First-principles data

We ran optB86b-vdW on Hf3Se5Te (space group Cm) (remark: doubtful: it includes the strain energy of another functional's geometry) and found that its ΔE_f is -1.3 eV per atom. We ran GGA-PBEsol on Pd2LiBi (space group P4/mmm) and found that its ΔE_f is -0.3 eV per atom. We ran PET-OMat-S (machine-learned potential) on the Fe-Co-Pt-Ni compound Fe3CoPtNi (space group P3m1) and found that its ΔE_f is -0.1 eV per atom. We ran SevenNet-l3i5 (machine-learned potential) on the Ti-Ta-Al compound TiTaAl4 (space group Amm2) and found that its ΔE_f is -0.4 eV per atom. When GeLu2TiO6 (space group R3) is calculated with optB88-vdW, the ΔE_f is -3.2 eV per atom. We ran SevenNet-0+D3(BJ) (machine-learned potential) on ordered Cs0.25Rb0.75H (space group Pm-3m) and found that its ΔE_f is -0.3 eV per atom. We ran PET-OMat-S+D3(BJ) (machine-learned potential) on WMoS2Se2 (space group Pm) and found that its ΔE_f is -0.8 eV per atom. We ran SevenNet-0 (machine-learned potential) on NiAs-type VP and found that its ΔE_f is -0.8 eV per atom. Experimentally, it has a formation enthalpy of -255.2 kJ/mol (298 K). We ran SCAN on GaSb-I (remark: doubtful: it includes the strain energy of another functional's geometry) and found that its ΔE_f is -0.2 eV per atom. Experiment gives it a formation enthalpy of -41.9 kJ/mol. We ran MACE-MPA-0 (machine-learned potential) on the Nb-Pt-Al compound NbPt2Al3 (space group Pmc21) (remark: doubtful: it relaxed to a cell whose proportions differ from the given one's by over 8%) and found that its ΔE_f is -0.7 eV per atom. When yttrium aluminum indium nitride (YAl2InN4) (space group Cmmm) is calculated with PW91, the ΔE_f is -0.9 eV per atom. We ran r2SCAN+D3(BJ) on ordered SiS0.25Se1.75 (space group C2) (remark: doubtful: it includes the strain energy of another functional's geometry) and found that its ΔE_f is -0.5 eV per atom. We ran GGA-PBEsol on Al3SbAs2 (space group Cmc21) and found that its ΔE_f is -0.3 eV per atom. We ran LAK on SiGeCOS (space group Cc) (remark: doubtful: it includes the strain energy of another functional's geometry) and found that its ΔE_f is -0.6 eV per atom. When Pb2SSe (space group P3m1) is calculated with GGA-PBEsol, the ΔE_f is -0.4 eV per atom. When AlBN2 (space group Pmc21) is calculated with DFT-LDA (remark: doubtful: it includes the strain energy of another functional's geometry), the ΔE_f is -1.5 eV per atom. When the Ti-Cu compound TiCu2 (space group Cmcm) is calculated with WC (remark: doubtful: it includes the strain energy of another functional's geometry), the ΔE_f is -0.1 eV per atom. When LaSiGeNbO8 (space group I-4m2) is calculated with DFT-LDA, the ΔE_f is -2.9 eV per atom. We ran optB88-vdW on titanium niobium molybdenum silicide (TiNb2MoSi8) (space group C222) (remark: doubtful: it includes the strain energy of another functional's geometry) and found that its ΔE_f is -0.3 eV per atom. We ran GGA-PBE on TaSiAs (space group P4/nmm) and found that its ΔE_f is -0.5 eV per atom. We ran GGA-PBE on Sn3Ge3SeS2Te3 (space group Cm) (remark: doubtful: it includes the strain energy of another functional's geometry) and found that its ΔE_f is -0.2 eV per atom. When HfZrZn (space group I4mm) is calculated with GGA-PBEsol, the ΔE_f is -0.2 eV per atom. We ran rev-vdW-DF2 on ordered Sn0.5Ge0.5S (space group P21/m) and found that its ΔE_f is -0.5 eV per atom. We ran RPBE on BaTa3O6 (space group R3m) (remark: doubtful: it includes the strain energy of another functional's geometry) and found that its ΔE_f is -1.9 eV per atom. When a 2D sheet of WCTe (space group Cmc21) (1 layer thick) is calculated with GGA-PBEsol (remark: doubtful: it includes the strain energy of another functional's geometry), the ΔE_f is 0.6 eV per atom. When strontium cadmium zinc arsenide (SrCdZnAs2) (space group P3m1) is calculated with GGA-PBE (remark: doubtful: it includes the strain energy of another functional's geometry), the ΔE_f is -0.6 eV per atom. When In4Ga2Al2Sb3As5 (space group Amm2) is calculated with r²SCAN (remark: doubtful: it includes the strain energy of another functional's geometry), the ΔE_f is -0.4 eV per atom. When lanthanum indium scandium oxide (La2InScO6) (space group R3) is calculated with GGA-PBEsol, the ΔE_f is -3.1 eV per atom. We ran r²SCAN on the Ti-Fe-Co compound Ti4Fe3Co (space group Im-3m) (remark: doubtful: it includes the strain energy of another functional's geometry) and found that its ΔE_f is -0.3 eV per atom. When ordered In0.2Ga0.8Sb (space group R3m) is calculated with GGA-PBE (remark: doubtful: it includes the strain energy of another functional's geometry), the ΔE_f is -0.1 eV per atom. When PdSn4 (space group Ccce) is calculated with PET-OMat-S (machine-learned potential), the ΔE_f is -0.2 eV per atom. As measured, it has a formation enthalpy of -135 kJ/mol, or -0.2798 eV/atom. We ran PET-OMat-S (machine-learned potential) on gold phosphide (Au2P3) (space group C2/m) and found that its ΔE_f is -0.2 eV per atom. In the lab, Au2P3 (C2/m) shows a formation enthalpy of -23.3 kcal/mol (298 K).